DFT results

cubic LiBa₄Bi₃O₁₂ (Im3̄m) by HSE -> formation enthalpy -1.79 eV atom⁻¹
tetragonal Mn₆Pt₂N (P4/mmm) by GGA-PBE -> net spin moment 0.00 μ_B/atom
cubic YTiCoSn (F4̄3m) by r²SCAN -> formation enthalpy 0.11 eV atom⁻¹
hexagonal CaO (P6₃/mmc) by r²SCAN -> V/N 13.8 Å3/atom [expt.: CaO (Fm-3m): volume 13.97 Å³/atom (293 K, diffraction)]
orthorhombic ReMnB (Pnma) by r²SCAN -> formation enthalpy -0.25 eV atom⁻¹
orthorhombic Lu₅Os₃Ir₈B₂ (Amm2) by r²SCAN -> formation enthalpy -0.73 eV atom⁻¹
orthorhombic Ti₃Cu₂Si₃ (Cmcm) by GGA-PBE -> net spin moment 0.00 μ_B/atom
orthorhombic ordered Sr₀.₅Ca₀.₅MnO₃ (Pmn2₁) by GGA-PBEsol -> calculated direct band gap 0.68 eV
rhombohedral HfBe₄C₃ (R3̄m) by r²SCAN+rVV10 -> ρ 6.30 g/cm³, atomization energy per atom 6.13 eV atom⁻¹, density of states at the Fermi energy 0.051 per eV per atom
rhombohedral RbTlO₂ (R3̄m) by r²SCAN+rVV10 -> V/N 16.6 Å3/atom
hexagonal K₃PtAuC₄ (P6₃mc) by r²SCAN -> shear modulus G 16 GPa, tensile modulus 41 GPa
monoclinic K₂NaBP₂ (C2/m) by HSE -> calculated band gap 2.51 eV
tetragonal GdAl₄ (I4/mmm) by r²SCAN -> maximum on-site magnetic moment 7.20 μ_B, saturation magnetization 0.00 T, modulus of the electron spin polarization P(EF) 0.0 %, energetic preference for ferromagnetism over the lowest-lying alternative ordering -29 meV per magnetic atom
ZnCoCr4O8 (F-43m) by r²SCAN+U -> V/N 10.4 Å3/atom
tetragonal SrAg₂Zn₂ (I4/mmm) by r²SCAN -> ρ 6.68 g/cm³, density of states at the Fermi energy 0.43 per eV per atom
monoclinic CoNbI₆ (Pc) by r²SCAN+U+rVV10 (remark: the magnetic order is undecided) -> net spin moment 0.25 μ_B/atom